## PtCo2Fe3 (P-3m1, trigonal)
PBE results
remark: doubtful: it includes the strain energy of another functional's geometry
formation enthalpy: -0.05 eV atom⁻¹

## AlGaAg2O4 (Pc, monoclinic)
PBE+D4 results
formation enthalpy: -1.56 eV atom⁻¹

## Ni6PtMn (P4/mmm, tetragonal)
PW91 results
remark: doubtful: it includes the strain energy of another functional's geometry
formation enthalpy: -0.05 eV atom⁻¹

## Ga2CaC2 (P2/m, monoclinic)
WC results
formation enthalpy: 0.48 eV atom⁻¹

## SnTiBa2O6 (Pmm2, orthorhombic)
optB88-vdW results
remark: doubtful: it includes the strain energy of another functional's geometry
formation enthalpy: -2.97 eV atom⁻¹

## NbHfSiO6 (Imm2, orthorhombic)
PBE results
formation enthalpy: -2.39 eV atom⁻¹

## CdHgSSe (R3m)
LDA results
formation enthalpy: -0.47 eV atom⁻¹

## CuCdAlO3 (P3m1)
r2SCAN results
formation enthalpy: -1.64 eV atom⁻¹

## CuZr (P-6m2, hexagonal)
PET-OMat-S (machine-learned potential) results
formation enthalpy: 0.14 eV atom⁻¹

## W2TaAg (Cmm2, orthorhombic)
PBE results
formation enthalpy: 0.22 eV atom⁻¹

## FePtNi2 (Pmm2)
PBEsol results
formation enthalpy: -0.11 eV atom⁻¹

## collapsed tetragonal Fe2LaAs2
WC results
formation enthalpy: -0.72 eV atom⁻¹

## AlNi2Gd2Ho4 (Immm, orthorhombic)
PBE+U results
formation enthalpy: -0.31 eV atom⁻¹

## AlB7Sb8 (Pmm2, orthorhombic)
r2SCAN+D3(BJ) results
formation enthalpy: 0.88 eV atom⁻¹

## MgPb2TeO6 (Fm-3m)
SevenNet-l3i5 (machine-learned potential) results
formation enthalpy: -1.45 eV atom⁻¹

## CuInO (Cmme, orthorhombic)
r2SCAN results
remark: doubtful: it relaxed to a cell whose proportions differ from the given one's by over 8%
formation enthalpy: -0.54 eV atom⁻¹

## AlTlMg10 (C2, monoclinic)
PBE results
formation enthalpy: 0.00 eV atom⁻¹

## AgSbS2 (Pmmm)
r2SCAN+D4 results
remark: doubtful: it includes the strain energy of another functional's geometry
formation enthalpy: -0.08 eV atom⁻¹
experiment: AgSbS2 (phase not stated): formation enthalpy -103 kJ/mol, or -0.267 eV/atom (298 K, EMF)

## Mo3WSe2Te6 (Imm2, orthorhombic)
PET-MAD-S 1.6 (machine-learned potential) results
remark: doubtful: it includes the strain energy of another functional's geometry
formation enthalpy: -0.34 eV atom⁻¹

## Zr2TiS4Se2 (P-3m1, trigonal)
PBE+D3(BJ) results
formation enthalpy: -1.46 eV atom⁻¹

## strontium zirconium trioxide (Cmcm, orthorhombic)
LAK results
remark: doubtful: it includes the strain energy of another functional's geometry
formation enthalpy: -3.64 eV atom⁻¹
experiment: SrZrO3 (Pnma): formation enthalpy -1778.2 kJ/mol, or -3.686 eV/atom (298 K)

## HfZrTi2O8 (P422)
PBE results
formation enthalpy: -3.24 eV atom⁻¹

## Co3PtRu2Ta2 (C2/m, monoclinic)
WC results
remark: doubtful: it includes the strain energy of another functional's geometry
formation enthalpy: -0.29 eV atom⁻¹

## TiWSi4 (F222)
PBE results
formation enthalpy: -0.43 eV atom⁻¹

## YbBaPCl (R3m, rhombohedral)
PBE results
formation enthalpy: -1.66 eV atom⁻¹

## W2LaLiSe8 (I-4, tetragonal)
PBE results
remark: doubtful: it includes the strain energy of another functional's geometry
formation enthalpy: -0.57 eV atom⁻¹

## Cu2SeTe (P-6m2, hexagonal)
optB88-vdW results
formation enthalpy: -0.01 eV atom⁻¹

## caesium hexafluorohafnate (P-3m1, trigonal)
PBEsol results
formation enthalpy: -3.49 eV atom⁻¹

## NaSb (P2_1/c, monoclinic)
PBEsol results
formation enthalpy: -0.31 eV atom⁻¹
experiment: formation enthalpy -66.2 kJ/mol

## indium orthovanadate (Cmmm, orthorhombic)
revPBE results
formation enthalpy: -1.71 eV atom⁻¹

## LiMg2Zn (Fm-3m)
PBE results
formation enthalpy: -0.14 eV atom⁻¹

## hafnium(IV) silicate (P-4m2, tetragonal)
PBE results
remark: doubtful
formation enthalpy: -2.52 eV atom⁻¹
experiment: HfSiO4 (I41/amd): formation enthalpy -2050 kJ/mol (powder, 298 K, drop solution calorimetry)